## monoclinic silver gallium sulfide (AgGaS2) [Cc]
rSCAN results
calculated smallest direct gap: 1.522 eV
expt.: AgGaS2 (I-42d): band gap = 2.73 eV

## antiperovskite Sr3NSb [Pm-3m]
r²SCAN results
calculated smallest direct gap: 0.544 eV
expt.: band gap = 1.15 eV (powder, diffuse reflectance)

## CaF2 [Fm-3m], -2% uniaxial strain along [110]
HISS results
calculated smallest direct gap: 10.90 eV
expt.: unstrained CaF2 (fluorite, Fm-3m): smallest direct gap = 11.7 eV (single crystal, Γ15-Γ1 interband transition, above exciton peak, reflection spectra)

## pseudocubic Si3P4 [P-43m], +1.5% biaxial strain in the (110) plane
LDA results
calculated smallest direct gap: 0.405 eV

## trigonal HfSn2S6 [P-31m], on the lattice of HfTi2S6
LDA results
calculated smallest direct gap: 0.971 eV

## alpha-arsenic telluride [C2/m]
SCAN+rVV10 results
calculated smallest direct gap: 0.576 eV
expt.: band gap = 0.43 eV

## tetragonal Ba4PBiO [I4mm], +1.5% shear strain between [100] and [001]
HSE06 results
calculated smallest direct gap: 1.119 eV
total energy per atom referenced to zero strain: 0.414 meV per atom
shear stress component: 0.252 GPa

## tetragonal LaBi2O4Br [P4/mmm]
HSE06 results
calculated smallest direct gap: 2.883 eV

## tetragonal Li7O2Cl3 [I4/mmm]
DD-RSH-CAM results
calculated smallest direct gap: 9.013 eV

## trigonal Si6GeC5 [P31m], +1.5% shear strain between [1-100] and [0001]
rMGGAC results
remark: doubtful: the run may have ended in a false, metastable or unconverged electronic or spin state
calculated smallest direct gap: 2.061 eV

## trigonal Hf3Pt2SSe9 [P3m1], +0.5% uniaxial strain along [1-100]
HSE06 results
calculated smallest direct gap: 1.612 eV

## Mg2AgInSe4 [I-42m]
M06-SX results
calculated smallest direct gap: 2.375 eV

## rhombohedral BaBiO3 [R-3], -0.8% uniaxial strain along [0001]
optB88-vdW results
calculated smallest direct gap: 0.809 eV

## monoclinic scandium vanadate (ScVO4) [P2/c]
r²SCAN+D3(BJ) results
calculated smallest direct gap: 2.368 eV
expt.: ScVO4 (I41/amd): optical gap = 3.49 eV (77 K, lowest band of the luminescence excitation spectrum)

## trigonal BaTiNb2O8 [P-3m1], +3% uniaxial strain along [11-20], other dimensions held
r²SCAN results
calculated smallest direct gap: 3.323 eV

## tetragonal CaSnTe2 [P4/mmm]
ωB97X results
calculated smallest direct gap: 4.067 eV